In the lab, Bi4Se3 (R-3m) shows a volume of 30.08 Å³/atom (diffraction).
Q: What does r2SCAN+rVV10 give for laitakarite (Bi₄Se₃)?
A: The atomic volume is 30.7 Å^3/atom.

Q: What does r2SCAN+D4 give for GeCl in R-3m?
A: The bulk modulus is 18 GPa.

Task: estimate the HSE06 result for Mg3Se2S in Cc.
Answer: calculated electronic band gap 3.85 eV

Task: estimate the Eliashberg theory (on r2SCAN's linear response, with PBEsol's spin-orbit correction) result for ScPt₆Sn in P4/mmm.
Answer: Sommerfeld constant from r2SCAN with any spin-orbit coupling correction included 11.24 mJ/(mol K²), anisotropic Eliashberg Tc (r2SCAN, with any spin-orbit correction) 0.0 K, electron-phonon interaction constant λ 0.248, Tc from the isotropic Eliashberg equations using r2SCAN with any SOC correction applied 0.0 K, λ × mean-squared phonon energy from r2SCAN (SOC correction included, if any) 40 meV² and logarithmic average phonon frequency ω_log 10.7 meV

Task: estimate the r²SCAN result for Mn₅Ga₂Si in I4/mmm.
Answer: mass density 7.15 g/cm^3, energy relative to competing phases 47 meV atom⁻¹, E_coh per atom 3.52 eV/atom and Fermi-level density of states 0.45 per eV per atom

Q: What does an optimally tuned hybrid (PBE-based, with a spin-orbit correction) give for Sr(SH)I in P6₃mc?
A: The calculated energy difference ΔEg between the smallest direct and fundamental band gaps using the optimally tuned (OT) hybrid is 0.13 eV.

Task: estimate the r2SCAN+U result for Ag₂CuFeO₄ in P2/m.
Answer: bulk modulus 148 GPa

Q: What does r²SCAN give for TiSn₂O₆ in P4₂/mnm?
A: The Debye average elastic wave velocity (vm) is 4.51 km s⁻¹, the longitudinal sound velocity along the fastest direction is 8.53 km s⁻¹, the minimum sound velocity over all directions is 2.68 km s⁻¹, the polycrystalline acoustic impedance is 46.6 MRayl and the κ_min (Cahill, 300 K) is 1.34 W/(m·K).

Measurements on La2ZnTiO6 (P21/c) find a band gap of 3.9 eV (powder, diffuse reflectance).
Task: estimate the r²SCAN result for La2ZnTiO6 in P21/c.
Answer: calculated electronic band gap 3.36 eV

Task: estimate the r²SCAN result for Mg₃WN₄ in Pmn2₁.
Answer: atomic volume 12.8 Å^3/atom

Q: What does r2SCAN+rVV10 give for a CaAuIn₂(112) slab in Cmcm?
A: The work function is 3.91 eV.

Q: What does r2SCAN+U+rVV10 give for CrVO5 in P4/n?
A: The atomic volume is 11.7 Å^3/atom.

Q: What does Boltzmann equation in r2SCAN+rVV10 give for Hg₂CdTe₂Se in Cmc2₁?
A: The average frequency-normalised phonon linewidth at room temperature (Boltzmann transport, r2SCAN) is 8.10 %.

Q: What does r²SCAN give for YCo₃B₂ in P6/mmm?
A: The G-modulus is 139 GPa and the Young's modulus (Y) is 340 GPa.

Task: estimate the Boltzmann equation in r2SCAN result for defect chalcopyrite ZnGa₂Te₄.
Answer: anisotropy factor κ_lat(max)/κ_lat(min) at room temperature from the BTE with the r2SCAN meta-GGA 1.16, lattice contribution to the thermal conductivity along the least conducting axis at room temperature, calculated by solving the BTE with the r²SCAN functional 5.43 W/(m·K), r2SCAN average phonon linewidth-to-frequency ratio at room temperature 0.8 % and r2SCAN BTE lattice thermal conductivity at room temperature, averaged over x, y and z 5.71 W/(m·K)

Task: estimate the r²SCAN result for Ba₂AuTaO₆ in P2₁/m.
Answer: magnetic moment 0.00 μ_B/atom

Task: estimate the r²SCAN result for Yb₂ZnSe₄ in Fd-3m.
Answer: max. atomic moment 0.64 μB, μ_0M_s 0.00 T and lowest energy among non-FM spin configurations, referenced to FM -18 meV per magnetic atom

Q: What does derived from the Bethe-Salpeter equation (on r2SCAN's bands, from G0W0's gap), with any spin-orbit correction give for cubic Sc2O3 in Ia-3?
A: The lowest bright exciton energy (incl. any SOC shift) is 6.23 eV.

Q: What does r²SCAN give for ZrAuIn in F-43m?
A: The mass density is 9.90 g/cm^3, the energy relative to competing phases is -75 meV atom⁻¹ and the E_coh per atom is 4.45 eV/atom.

Q: What does r2SCAN+U give for Cr2TiO5 in Cmcm?
A: The atomic volume is 11.1 Å^3/atom.

Q: What does r²SCAN give for Rb3Mn2Br7 in I4/mmm?
A: The atomic volume is 32.9 Å^3/atom.

Task: estimate the r2SCAN, for the best-conducting or the mean polarisation result for TbFeB in Pnma (wavelength: 633, thickness: 10) (remark: above a zero of ε1 at 1.44 eV that is too damped to count).
Answer: energy of the first plasmon for the polarisation of highest conductivity or averaged over polarisations 15.25 eV

Task: estimate the HSE06 result for In₂GeSe in I-42d.
Answer: magnetic moment 0.00 μ_B/atom

Task: estimate the r2SCAN+DMFT at 600 K with a fixed double counting, paramagnetic, with an assumed rate for phonons result for Fe7Pt6 in R-3m.
Answer: ρ(T = 600 K) calculated within DMFT 90 μΩ-cm and Seebeck coefficient S of the paramagnetic phase at T = 600 K from DMFT 2 μV/K